Computed values

thallium copper zirconium telluride Tl2Cu2ZrTe4 [#21]
functional: r2SCAN+rVV10
density: 7.20 g/cm³
energy above competing phases: 44 meV/atom
cohesive energy: 3.70 eV/atom

LaZrSb [P4/nmm]
functional: r2SCAN
volume: 28.4 Å³/atom

zinc-blende GeSi [#216], tantalum on the silicon site
functional: the study of a defect in HSE06 (with r2SCAN's lattice and size correction)
defect's acceptor level by HSE06, above the valence-band top: 0.80 eV
defect's deepest level by HSE06, from the nearer band edge: 0.46 eV
Ta's donor level below the conduction-band bottom, by HSE06: 0.64 eV

ErInO3 [P63cm]
functional: r2SCAN+rVV10
bulk modulus: 170 GPa

magnesium zinc selenide Mg3ZnSe4 [#121]
functional: r2SCAN
bulk modulus: 53 GPa

ScZr2Bi intermetallic [#63]
functional: PBEsol
shear modulus: 33 GPa
Young's modulus: 88 GPa

alpha-molybdenum monoboride
functional: r2SCAN
energy of formation: -0.53 eV/atom
experiment: formation enthalpy = -103.9 kJ/mol (powder, 298 K)

thallium silver sulfide TlAgS [#62]
functional: r2SCAN
volume: 24.3 Å³/atom

sodium yttrium double sulfate [#82]
functional: r2SCAN
net moment: 0.00 μB/atom

magnesium wolframate [#65]
functional: an optimally tuned hybrid with spin-orbit coupling
calculated band gap: 3.23 eV
experiment: MgWO4 (P2/c): band gap = 4.95 eV (77 K, excitation threshold of thermally stimulated luminescence)

DyRu2P2 [I4/mmm]
functional: r2SCAN
remark: 4f moments left out
net moment: 0.00 μB/atom

La2AsS [#166]
functional: r2SCAN+rVV10
energy of formation: -2.18 eV/atom

yttrium aluminum selenide Y4AlSe2 [#63]
functional: r2SCAN
density: 4.85 g/cm³
energy above competing phases: 34 meV/atom
cohesive energy: 4.87 eV/atom
states at Fermi level: 0.65 per eV per atom

gallium aluminum oxide Ga7AlO12 [#2], interstitial chlorine
functional: r2SCAN, against HSE06's band edges
defect's donor level, below the conduction-band bottom: 1.59 eV
defect's acceptor level, above the valence-band top: 2.79 eV
defect's deepest level, from the nearer band edge: 1.59 eV

Ga2VO4 [Imma]
functional: HSE06
volume: 10.4 Å³/atom

strontium palladium arsenide Sr3PdAs2 [#62], interstitial copper
functional: the study of a defect (r2SCAN+rVV10, against HSE06's band edges)
defect's formation energy in mid-gap, under the growth that favours it: 1.20 eV
interstitial's formation energy in mid-gap, from its element: 1.18 eV